lithium hexatitanate (C2/m)
functional: r2SCANh
volume: 12.3 Å³ per atom
expt.: volume = 12.32 Å³/atom (diffraction)

magnesium cadmium sulfide (Mg4CdS5) (R3m)
functional: hybrid DFT (HSE06)
lattice thermal conductivity along a at 300 K by the Boltzmann equation in HSE06: 19.33 W/(m K)
lattice thermal conductivity along b at 300 K by the Boltzmann equation in HSE06: 19.33 W/(m K)
lattice thermal conductivity along c at 300 K by the Boltzmann equation in HSE06: 5.51 W/(m K)
free path beyond which half of the heat is carried at 300 K by the Boltzmann equation in HSE06: 42.6 nm
mean lattice thermal conductivity with one isotope of each element at 300 K by the Boltzmann equation in HSE06: 15.43 W/(m K)
share of the heat-carrying phonons' scattering that is by four-phonon collisions at 300 K by the Boltzmann equation in HSE06: 11.8 %

LiMn2Al8 intermetallic (Cm)
functional: DFT (r2SCAN)
shear modulus: 57 GPa
Young's modulus: 140 GPa

hafnium titanium nitride (Hf2TiN) (Immm)
functional: DFT (r2SCAN)
root-mean-square Fermi velocity: 4.26 10⁵ m/s
plasma frequency along a: 4.66 eV
plasma frequency along b: 2.85 eV
plasma frequency along c: 3.09 eV

MnFeCo6 intermetallic (Amm2)
functional: DFT (r2SCAN)
net magnetic moment: 2.21 μB per atom

zirconium monobromide (R-3m), (0001) surface plane
functional: r2SCAN+D4
work function: 3.43 eV

BaPdGe2 (Cmcm)
functional: r2SCAN, for the best-conducting or the mean polarisation
remark: above a zero of ε1 at 2.33 eV that is too damped to count
energy of the lowest plasmon for the best-conducting or the mean polarisation: 11.95 eV

yttrium magnesium oxide (YMgO) (Cmce)
functional: DFT (r2SCAN)
contrast of the reflectance between polarisations at 555 nm: 41 points

LaPtIn4 (Cmcm)
functional: DFT (r2SCAN)
volume: 24.1 Å³ per atom

lithium copper manganese oxide (Li7Cu5Mn12O32) (P1)
functional: r2SCAN+U
density: 4.62 g/cm³
energy above competing phases: 5 meV/atom

ZnPo (F-43m)
functional: Boltzmann equation in r2SCAN+rVV10
share of the lattice thermal conductivity that is tunnelling between modes at 300 K by the Boltzmann equation in r2SCAN: 0.88 %
ratio of the best direction's lattice thermal conductivity to the worst's at 300 K by the Boltzmann equation in r2SCAN: 1.00
lattice thermal conductivity in its worst direction at 300 K by the Boltzmann equation in r2SCAN: 10.98 W/(m K)
mean width of the phonons, as a share of their frequency, at 300 K by the Boltzmann equation in r2SCAN: 0.97 %
mean lattice thermal conductivity at 300 K by the Boltzmann equation in r2SCAN: 10.98 W/(m K)

MnTi2S6 (P-3m1)
functional: DFT (r2SCAN)
depth of absorption at 30.4 nm by TDDFT: 52.3 nm
depth of absorption at 58.4 nm by TDDFT: 11.7 nm
reflectance at 30.4 nm by TDDFT: 0.07 %
reflectance at 58.4 nm by TDDFT: 20.1 %

Fe2Zn intermetallic (I4/mmm)
functional: r2SCAN+rVV10
mean ε2 of the transitions between bands from 800 to 2500 nm: 15.4
mean absorption of a small sphere in water from 700 to 1350 nm: 6.8 μm² per μm³
mean absorption of a small sphere in water from 400 to 700 nm: 18.8 μm² per μm³

BaNb7O9 (P4/mmm)
functional: DFT (r2SCAN)
root-mean-square Fermi velocity: 4.53 10⁵ m/s

GaAlSb2 (R3m)
functional: DFT (r2SCAN)
volume: 29.2 Å³ per atom

GeKS4Y (P21)
functional: hybrid DFT (HSE06)
calculated least direct gap: 3.56 eV
calculated band gap with spin-orbit coupling: 3.55 eV
density: 3.00 g/cm³
energy above competing phases: -14 meV/atom
expt.: band gap = 3.15 eV

indium aluminum oxide (In3AlO6) (R3)
functional: hybrid DFT (HSE06)
calculated band gap: 3.39 eV

magnesium iron oxide (Mg3FeO4) (C2/m), temperature: 300
functional: hybrid DFT (HSE06)
share of the heat-carrying phonons' scattering that is by four-phonon collisions at 300 K by the Boltzmann equation in HSE06: 7.3 %
free path beyond which half of the heat is carried at 300 K by the Boltzmann equation in HSE06: 41.4 nm

NaClO4 (Pnma)
functional: hybrid DFT (HSE06)
calculated least direct gap: 7.66 eV

lanthanum gallium oxide (La3GaO) (Pm-3m)
functional: DFT (r2SCAN)
net magnetic moment: 0.00 μB per atom

BaBi3 intermetallic (Pm-3m), (221) surface plane
functional: r2SCAN+rVV10
surface energy: 0.51 J/m²

barium copper oxide (Ba3Cu2O5) (Immm)
functional: Boltzmann equation in the hybrid HSE06
remark: without scattering by spins
ratio of the best direction's lattice thermal conductivity to the worst's at 300 K by the Boltzmann equation in HSE06: 1.42
lattice thermal conductivity in its worst direction at 300 K by the Boltzmann equation in HSE06: 3.74 W/(m K)
mean lattice thermal conductivity at 300 K by the Boltzmann equation in HSE06: 4.47 W/(m K)

stannite-type copper zinc germanium sulfide
functional: AMSET without the carriers' screening of phonons (r2SCAN's bands fitted to HSE06's, with spin-orbit coupling)
share of polar phonons in the pure crystal's scattering of electrons at 600 K: 93 %
ratio of the best axis's peak power factor with electrons at 600 K by AMSET to the worst axis's at that doping: 1.6
peak power factor with electrons at 600 K by AMSET along the best axis: 10.9 μW/(cm K²)
conductivity with 10¹⁹ electrons per cm³ at 600 K by AMSET: 135 S/cm
mobility with 10¹⁹ electrons per cm³ at 600 K by AMSET: 84 cm²/(V s)

barium lutetium yttrium oxide (BaLuYO4) (Pnma), temperature: 300
functional: Boltzmann equation in PET-MAD, on a structure that the potential relaxed and DFT didn't
share of the lattice thermal conductivity that is tunnelling between modes at 300 K by the Boltzmann equation in a learned potential: 8.08 %
share of the heat-carrying phonons' scattering that is by four-phonon collisions at 300 K by the Boltzmann equation in a learned potential: 4.0 %
free path beyond which half of the heat is carried at 300 K by the Boltzmann equation in a learned potential: 24.7 nm
lattice thermal conductivity along a at 300 K by the Boltzmann equation in a learned potential: 3.85 W/(m K)
lattice thermal conductivity along b at 300 K by the Boltzmann equation in a learned potential: 8.83 W/(m K)
lattice thermal conductivity along c at 300 K by the Boltzmann equation in a learned potential: 3.37 W/(m K)

magnesium tantalum oxide (Mg2Ta2O7) (C2/m)
functional: DFT (r2SCAN)
static dielectric constant: 13.9

YAsTe (Pnma)
functional: G0W0@r2SCAN (with r2SCAN's spin-orbit coupling added)
calculated least direct gap by G0W0 with spin-orbit coupling: 0.56 eV
calculated excess of the least direct gap over the band gap by G0W0 with spin-orbit coupling: 0.03 eV

magnesium iron niobium oxide (Mg30FeNbO32) (P4/mmm)
functional: r2SCAN+U
bulk modulus: 167 GPa

In2S5Te (P1)
functional: hybrid DFT (HSE06)
calculated least direct gap: 2.72 eV

C2STi3 (P63/mmc)
functional: r2SCAN+rVV10
volume: 11.6 Å³ per atom

cubic antiperovskite AsMg3N
functional: DFT (r2SCAN)
shear modulus: 80 GPa
Young's modulus: 188 GPa

strontium zirconium titanium oxide (Sr5ZrTi4O15) (R-3m)
functional: the Bethe-Salpeter equation (on r2SCAN's bands)
binding energy of the lowest singlet exciton by the Bethe-Salpeter equation: 0.467 eV
height of the lowest singlet exciton above the lowest triplet: 25.3 meV

barium bismuth nitride (Ba3BiN) (P63/mmc)
functional: AMSET without the carriers' screening of phonons (r2SCAN's bands fitted to HSE06's, with spin-orbit coupling)
mobility of holes at 600 K by AMSET: 27 cm²/(V s)
peak power factor with holes at 600 K by AMSET: 4.5 μW/(cm K²)
Seebeck coefficient with 10¹⁹ holes per cm³ at 600 K by AMSET: 274 μV/K
peak figure of merit with holes at 600 K for an assumed lattice: 0.22
mobility of holes at 600 K by AMSET along the second-best axis: 32 cm²/(V s)
rate at which polar phonons scatter holes in the pure crystal at 600 K: 186.4 per ps